Simulation summary

Within r²SCAN, In4AuAgYb2 in Amm2 (remark: doubtful: two programs disagree under PBEsol) is found to have a cell length a of 7.512 Å and a cell parameter along the c axis of 10.81 Å. Pt2Al3 in P-3m1 was studied in r²SCAN, where its cell length a equals 4.211 Å, its cell parameter along the c axis equals 5.191 Å, its mass density equals 9.814 g/cm^3, its average nearest-neighbor distance equals 2.512 Å and its mean interatomic distance between platinum and its 11 nearest neighbouring atoms equals 2.703 Å. Experimentally, it has a = 4.207, c = 5.173 Å (Ni2Al3 type, powder XRD with LaB6 standard). Experimentally, Pt2Al3 (phase not stated) has a density of 9.862 g/cm³ (phase stable below 1794 K, X-ray).